Calculated properties

formula & symmetry & case & functional & remark & highest optical phonon frequency at Γ [cm⁻¹] & observed \\
\hline
LaAgCdSb2 & P3m1, #156 & - & PET-OMat-S (machine-learned potential) & without LO-TO splitting & 133 & - \\
NaCl-type strontium oxide & - & - & DFT (r2SCAN) & without LO-TO splitting & 214 & highest zone-centre phonon = 224 cm⁻¹ \\
monoclinic wolframite-type copper tungstate & - & - & hybrid DFT (HSE06) & not the ground state; without LO-TO splitting & 958 & CuWO4 (P-1): highest zone-centre phonon = 906 cm⁻¹ (single crystal, Raman scattering) \\
MgZrZn & P4/nmm, #129 & - & hybrid DFT (HSE06) & without LO-TO splitting & 233 & - \\
V2Si & I4/mcm, #140 & - & DFT (r2SCAN) & without LO-TO splitting & 526 & - \\
Cd3Se2Te & C222, #21 & - & DFT (r2SCAN) & without LO-TO splitting & 180 & - \\
ordered Hf0.5Ti0.5S1.5Se0.5 & Cm, #8 & - & r²SCAN+D3(BJ) & without LO-TO splitting & 352 & - \\
SrCa2SSe2 & Immm, #71 & -3.6% (001) biaxial strain & DFT (LDA) & without LO-TO splitting & 288 & - \\